When Ti₂Si₅C₇ (R3m, No. 160) is calculated with r2SCAN meta-GGA, the unit cell dimension a is 3.141 Å, the cell length c is 54.61 Å, the mass density is 3.418 g cm⁻³, the average nearest-neighbour interatomic distance is 1.907 Å, the shortest bond length from Ti to its first coordination sphere is 1.973 Å and the maximum first-shell Ti–neighbour separation r_max is 2.082 Å.
When C₃H₃BrN₂S₃ (P2₁/m, No. 11) is calculated with rVV10, the formation energy is 0.09 eV per atom.
We ran mBEEF on ZrNbSi₂Bi₂ (P4mm, No. 99) (-2.4% strain applied along the [001] axis) and found that its calculated bandgap energy is 0.00 eV.
When MgZn₅Se₆ (P-62m, No. 189) is calculated with DFT (PBEsol), the V/N is 22.4 A^3/atom.
We ran DFT (PBEsol) on MnPd₅Si (P4/mmm, No. 123) (remark: without LO-TO splitting) and found that its highest phonon wavenumber at q = 0 (without LO–TO splitting) is 367 1/cm.
We ran MACE-MPA-0 (machine-learned potential) on CaIrIn (Pnma) and found that its frequency of the lowest Γ-point optical mode (negative values denote imaginary frequencies) is 51.41 1/cm.
When ordered ZrMo₁.₅W₀.₅O₈ (P1, No. 1) (under biaxial strain of +1% in the (001) plane, other dimensions fixed) is calculated with HSE06 hybrid DFT, the calculated bandgap energy is 4.39 eV.
We ran DFT (PBEsol) on Ta₇W (Cmmm, No. 65) (-1% strain applied along the [100] axis) and found that its mean density of states in a window of roughly ±0.2 eV centred on EF is 1.153 states/eV per atom, its total energy per atom referenced to zero strain is 0.951 meV atom⁻¹ and its uniaxial tensile stress (negative in compression) is -1.705 GPa.
When MnCo₂Ga₃ (P4/mmm, No. 123) (at 4 gigapascals) is calculated with DFT (PBEsol), the V/N is 11.6 A^3/atom.
When SrBiFeTiO6 (R3) is calculated with TASK (remark: not the ground state), the calculated bandgap energy is 2.18 eV.
We ran r2SCAN meta-GGA on CrBiO₃ (Pm-3m, No. 221) and found that its highest spin moment of any atom is 2.432 μB. In the lab, CrBiO3 (C2/c) shows an ordered moment of 2.55 μB (for Cr, by neutron diffraction).
When Cu₃ZnAl₂ (Imma, No. 74) (-3.6% isotropic strain within the (001) plane) is calculated with r2SCAN meta-GGA (remark: doubtful), the total energy per atom referenced to zero strain is 33.48 meV atom⁻¹.
When WRu₈ (I4/mmm, No. 139) is calculated with HSE06 hybrid DFT (remark: without LO-TO splitting), the highest phonon wavenumber at q = 0 (without LO–TO splitting) is 232 1/cm.
We ran DFT (PBEsol) on PuIr₃B₂ (P6/mmm, No. 191) and found that its aggregate shear-wave velocity VS is 2.782 km s⁻¹ and its θD^el is 390.9 K.
We ran PET-OMAD-S (machine-learned potential) on copper thiophosphate (P-43m, No. 215) and found that its V/N is 16.8 A^3/atom. As measured, Cu3PS4 (Pmn21) has a volume of 17.52 Å³/atom (diffraction).
We ran PET-MAD-S 1.6 (machine-learned potential) on ScHfN (P-6m2, No. 187) and found that its C44 is 71.34 GPa, its Voigt-Reuss-Hill Poisson ratio ν_VRH is 0.194, its longitudinal acoustic velocity (polycrystalline average) is 5.449 km s⁻¹, its aggregate shear-wave velocity VS is 3.357 km s⁻¹ and its θD^el is 444.2 K.